Compound & Space group & Case & Method & Volume [Å³/atom] & observed \\
\hline
monoclinic Mg$_2$Cd$_2$ZnSe$_5$ & #8 & - & PBEsol & 26.2 & - \\
cubic perovskite cesium magnesium fluoride & - & initial space group: Pm-3m & r2SCAN+D3(BJ)-ATM & 14.6 & - \\
monoclinic CrSi (chromium monosilicide) & #14 & uniaxial [100] strain of -1% & r2SCAN & 11.7 & unstrained CrSi (P213): volume 12.33 Å³/atom (diffraction) \\
trigonal Bi$_2$SbTe$_3$ & #164 & uniaxial [0001] strain of -3% & r2SCAN+D3(BJ) & 33.5 & - \\